Calculated properties

At the r²SCAN+D3(BJ) level, 4Hb-tantalum disulfide shows a volume of 19.1 Å³ per atom. As measured, TaS2 (Fmm2) has a volume of 35.06 Å³/atom (diffraction).

At the r²SCAN+rVV10 level, a substitutional vanadium impurity at the titanium site in tetragonal lead titanate (12.5% V doping) (remark: doubtful: it relaxed to a cell whose proportions differ from the given one's by over 8%) shows a net spin moment of the cell of 1 μB and a largest spin moment on one atom of 0.745 μB.

According to PBEsol, tetragonal B2Co8NiSi4 (space group I-42m, tetragonal) has a density of states within about 0.4 eV of the Fermi level of 0.837 states/eV per atom.

According to PBEsol, monoclinic Ag4GaMg4Zn7 (space group C2/m, monoclinic) (closely spaced dopants) (remark: doubtful) has an interaction energy of the pair (negative for attraction) of 0.012 eV.

At the optPBE-vdW level, Sn substituting for Al in Ag2CuAl (space group P4mm) (1 in 8) (remark: doubtful: it includes the strain energy of another functional's geometry) shows a substitution energy of 0.97 eV.

At the LDA level, the (110) surface of CoNi2Cu (space group P4/mmm) (5.2 Å film) shows a density of states within about 0.2 eV of the Fermi level of 1.287 states/eV per atom, a spin polarisation near the Fermi level of -73.69 % and a largest spin moment on one atom of 1.820 μB.

At the r2SCAN level, a neutral tellurium self-interstitial in tetragonal La5TeZn2 (space group I4/mcm, tetragonal) (32-atom simulation cell) shows a largest shift of a host atom of 1.187 Å.

At the r2SCAN level, the (11-20) surface of Zr2Nb2C3 (space group R-3m) (6.4 Å film) shows a surface energy of 2.82 J/m².